BaPtI4 (I4/mcm)
functional: r2SCAN meta-GGA
density: 5.71 g/cm³
energy above competing phases: 100 meV/atom
cohesive energy: 3.17 eV/atom

NaTaWN4 (P-1)
functional: r2SCAN meta-GGA
volume: 13.3 Å³/atom

NaCo9Si4 (I4/mcm)
functional: r2SCAN meta-GGA
magnetic moment: 0.65 μB/atom

TiPt3Sb5 (P6_3/mmc)
functional: r2SCAN+rVV10
magnetic moment: 0.00 μB/atom

GeTa2O7 (C2)
functional: r2SCAN+rVV10
density: 7.32 g/cm³
energy above competing phases: 58 meV/atom
cohesive energy: 6.77 eV/atom

VSbP (Cm)
functional: r2SCAN+rVV10
magnetic moment: 0.00 μB/atom

Fe3Zn (P63/mmc)
functional: DFT (PBEsol)
density: 8.64 g/cm³
energy above competing phases: 94 meV/atom
states at Fermi level: 1.22 per eV per atom

rock-salt YAs (Fm-3m), (100) surface
functional: DFT (PBEsol)
work function: 4.09 eV

BiAlO4 (I4_1md)
functional: evGW0 from r2SCAN
least direct gap by evGW0: 1.92 eV

Fe4GeP3 (Pm)
functional: r2SCAN meta-GGA
largest atomic moment: 1.46 μB
magnetisation: 0.00 T
size of the spin polarisation at Fermi level: 0.00 %
lead of parallel spins over the best other order: -67 meV per magnetic atom

CuCoIn2Se5 (P1)
functional: r2SCAN+rVV10
density: 5.95 g/cm³
energy above competing phases: 54 meV/atom
cohesive energy: 3.58 eV/atom
states at Fermi level: 0.22 per eV per atom

HfRh2Sn2 (Pmmn)
functional: r2SCAN meta-GGA
magnetic moment: 0.00 μB/atom

B2O3 (Cmcm), without spin polarization
functional: r2SCAN+rVV10
volume: 9.5 Å³/atom
measured: B2O3 (P3121): volume 9.05 Å³/atom (diffraction)

Pd3TiS4 (Pm-3n), (221) surface
functional: DFT (PBEsol)
remark: perhaps lowered by a distortion
surface energy: 0.19 J/m2

KFe4Sb12 (Im-3), double counting: fixed, bands: r2scan, kelvin: 600
functional: r2SCAN+DMFT at 600 K with a fixed double counting, paramagnetic
paramagnet's gap by DMFT: 0.0 eV
paramagnet's largest lasting local moment along one axis by DMFT: 0.80 μB
largest instantaneous local moment along one axis by DMFT: 1.76 μB

Mg3Sb2 (I4_1/acd)
functional: r2SCANh
calculated band gap: 1.96 eV
measured: Mg3Sb2 (hexagonal, P-3m1): band gap 0.82 eV